Computed values

Fe6In2N [Fm-3m]
functional: MACE-MPA-0 (machine-learned potential)
formation energy from the elements: 0.07 eV atom⁻¹

half-Heusler ScNiSb
functional: GW (G0W0 from PBE)
calculated band gap: 0.66 eV
measured: band gap = 0.38 eV (Arrhenius fit of resistivity)

Ni3Sn4 [P-3m1, #164], on the lattice of Ge3Sn4
functional: r2SCAN
remark: doubtful: the average over energy may be far from the value at the Fermi level itself, and can even change the other way
electronic DOS in a window of about ±0.2 eV centered on the Fermi energy: 0.576 states/eV per atom

Ir8CuAg [P4/m, #83]
functional: MACE-MPA-0 (machine-learned potential)
Voigt–Reuss–Hill shear modulus: 133.7 GPa
Young's modulus E in the Hill approximation: 351.9 GPa
C11: 474.0 GPa
C12: 233.4 GPa
C13: 250.4 GPa
C33: 455.6 GPa

RbCl2 [I4/mmm, #139], +3% biaxial strain in the (110) plane
functional: PBEsol
volume: 36.2 Å3/atom

L12-ordered CoPt3, -0.75% uniaxial strain along [110]
functional: BEEF-vdW
remark: doubtful
electronic DOS in a window of about ±0.2 eV centered on the Fermi energy: 1.390 states/eV per atom
Fermi-surface average of vF: 3.084 10⁵ m/s
electron spin polarization in an energy window around EF: -40.13 %
energy difference ΔE with respect to the unstrained lattice: 0.661 meV per atom

ordered Zn0.5Hg0.5S [P21/m, #11], on the lattice of CdHgS2
functional: HSE06
calculated band gap: 1.87 eV

Zr9Pd11 [I4/m, #87]
functional: PBEsol
electronic DOS in a window of about ±0.4 eV centered on the Fermi energy: 0.864 states/eV per atom

CoRh6Pd [P4/mmm, #123]
functional: r2SCAN
calculated band gap: 0.00 eV

indium tantalate (InTaO4) [Cmcm, #63]
functional: AM05
harmonic mean of the directional hole effective masses: 1.458 mₑ

tin monoxide (SnO) [I4/m, #87], +2.4% biaxial strain in the (100) plane, other dimensions held
functional: HSE06
calculated band gap: 1.86 eV
measured: unstrained SnO (P4/nmm): band gap = 0.7 eV (indirect, optical absorption)

Cs2CdClI3 [Immm, #71]
functional: r2SCAN
Voigt–Reuss–Hill shear modulus: 5.04 GPa
Young's modulus E in the Hill approximation: 13.57 GPa
νH: 0.345
polycrystalline longitudinal sound velocity: 2.234 km/s
polycrystalline transverse sound velocity: 1.087 km/s